Simulation summary

DFT-LDA predicts that L10 NiFe [P4/mmm] (remark: without LO-TO splitting) has a top optical phonon of 301 cm⁻¹.
r²SCAN+D3(BJ) gives MgZnCdSeTe2 [C2] a mean electron mass of 0.14 electron masses.
HSE predicts that MgZrPdAg [F-43m] has a bulk modulus of 111 GPa.
HSE gives HfIr3 [Pm-3m] ([001]–[110] shear strain: +2.25%) (remark: without LO-TO splitting) a top optical phonon of 184 cm⁻¹.
HSE gives Ru3PtAl4 [Pmmm] (using the Ru3NiAl4 cell parameters) a theoretical band gap of 0.0 eV.
DD-RSH-CAM predicts that Ca2ZnO2Br2 [C2/m] has a theoretical band gap of 6.3 eV.
HSE predicts that LaNi2Ga2 [I4/mmm] (using the LaAg2Ga2 cell parameters) has a theoretical band gap of 0.0 eV.
HSE gives Y4Al3GaO12 [P-1] an energy of formation of -3.3 eV per atom.
BLYP predicts that LaZn [Pm-3m] (using the LuZn cell parameters) has a density of states within about 0.2 eV of the Fermi level of 0.870 states/eV per atom and a mean Fermi velocity of 5.491 10⁵ m/s.
r²SCAN gives ZnAlBSe4 [I-4] a hole mass (harmonic mean over directions) of 1.000 m_e.
r²SCAN gives silicon carbide (SiC) [I2_12_12_1] a lattice constant a of 4.378 Å, a lattice constant b of 4.475 Å, a lattice constant c of 8.969 Å, a density of 3.031 g/cm³, a mean distance to the nearest neighbour of 1.802 Å and a shortest distance from Si to its first shell of neighbours of 1.920 Å. Experiment gives SiC (hexagonal, P63mc) a density of 3.2 g/cm³ (300 K).
PET-OMat-S (machine-learned potential) predicts that Ga2AlPSb2 [P3m1] has an energy of formation of -0.2 eV per atom.
MACE-MPA-0+D3(BJ) (machine-learned potential) predicts that RbCaSbBr6 [P312] (remark: without LO-TO splitting) has a top optical phonon of 207 cm⁻¹.
GGA-PBEsol predicts that ScSbO4 [Cmmm] has a mean electron mass of 0.33 electron masses.
HSE06+BSE gives Cs2PbCl2Br2 [I4/mmm] (remark: doubtful: the k-mesh, or the interpolation on it, may be too coarse) a binding energy of the lowest direct exciton of 0.885 eV and an energy of the lowest bright exciton of 2.401 eV.
HSE predicts that RbCl2F [P4/mmm] (+0.5% uniaxial deformation along [100]) has a theoretical band gap of 4.2 eV.
HSEsol gives HgAsAlSeTe3 [P1] an elastic Debye temperature of 142.4 K.
mBEEF gives PdFeOTe [P4/nmm] (under an applied pressure of 3 GPa) (remark: doubtful: it relaxed to a cell whose proportions differ from the given one's by over 8%) a volume of 16 Å³ per atom.
r²SCAN+D3(BJ)-ATM+SOC predicts that Ti3TaGa2C2 [P3m1] has a density of states within about 0.2 eV of the Fermi level of 0.347 states/eV per atom.
GGA-PBEsol gives La2AsTe [R-3m] a lowest optical phonon at the zone centre (negative if imaginary) of 101.8 cm⁻¹.
HSE12s gives ScZnIn [F-43m] a bulk modulus of 69 GPa.
r²SCAN gives A15 V3Ge [Pm-3n] a lattice constant a of 4.736 Å, a density of 7.046 g/cm³, a mean distance to the nearest neighbour of 2.438 Å, a shortest distance from Ge to its first shell of neighbours of 2.648 Å and a longest distance from Ge to its first shell of neighbours of 2.648 Å. In experiments on it, a = 4.78 Å (diffraction).
DFT-LDA gives Ti6Ga2C [P4/mmm] a density of states within about 0.2 eV of the Fermi level of 1.052 states/eV per atom.
r²SCAN predicts that Pd2Mg3 [P-3m1] has a density of states within about 0.2 eV of the Fermi level of 0.362 states/eV per atom.